Computed values

[r2SCAN meta-GGA] D03 Ni₃Sn: volume = 12.6 Å³/atom; vs experiment: volume 13.37 Å³/atom (diffraction)
[optB88-vdW] Nb₅Mo (Cmmm, no. 65): D(E) averaged from about 0.2 eV below to about 0.2 eV above EF = 1.291 states/eV per atom
[rev-vdW-DF2] Mo3S5Se (R3) (remark: doubtful: this method may have relaxed the cell to another structure than the given one): electron effective mass = 0.99 m₀
[rigid-ion Morse (force field)] bunsenite (NiO), +1.6% biaxial strain in the (001) plane, other dimensions held (remark: not the ground state): E_strained − E_unstrained = 6.306 meV atom⁻¹, average of the two in-plane principal stresses (tension taken as positive) = 6.511 GPa
[HISS] HgMn3Se3Te (P3m1) (remark: not the ground state): largest single-site spin moment (m_max) = 4.658 μ_B
[LAK] RhPtAl₂ (P4/mmm, no. 123): D(E) averaged from about 0.2 eV below to about 0.2 eV above EF = 0.252 states/eV per atom, average band velocity magnitude at EF = 8.647 10⁵ m/s
[DFT (PBEsol)] HfTi4C5 (R-3m), +1.5% uniaxial strain along [11-20]: computed energy band gap = 0.00 eV
[r2SCAN meta-GGA] KSbSe₂ (P4/mbm, no. 127): bulk modulus B0 = 21 GPa
[r2SCAN+rVV10] NiPS₃ (C2/m, no. 12), +3% uniaxial strain along [100]: volume = 18.8 Å³/atom
[r2SCAN meta-GGA] NpBr₄ (I4₁/amd, no. 141), +0.75% biaxial strain in the (100) plane: volume = 32.2 Å³/atom
[PET-OMat-S (machine-learned potential)] pyrite-type PtN₂, +1% uniaxial strain along [001]: volume = 9.6 Å³/atom
[PET-MAD-S 1.6+D3(BJ) (machine-learned potential)] MgPbHg₂Te₄ (I4̄2m, no. 121): heat of formation = -0.39 eV/atom
[SevenNet-0 (machine-learned potential)] V₃RhGaTe₈ (R3m, no. 160): Voigt–Reuss–Hill shear modulus = 11.00 GPa, VRH Young's modulus = 28.69 GPa, elastic stiffness constant C11 = 38.17 GPa, elastic stiffness constant C12 = 12.35 GPa, elastic stiffness constant C13 = 18.11 GPa, elastic stiffness constant C33 = 49.43 GPa
[r2SCAN meta-GGA] Ta₅CoSi₂ (P4̄m2, no. 115), on the lattice of V5CoSi2: bulk modulus B0 = 513 GPa
[r2SCAN meta-GGA] Nb₃Ru₅Ir₄ (Pmmm, no. 47): heat of formation = -0.42 eV/atom
[HSE06+D3(BJ)] C₁₂H₈Br₂AuN₄ (P1̄, no. 2), at 5 GPa: computed energy band gap = 0.00 eV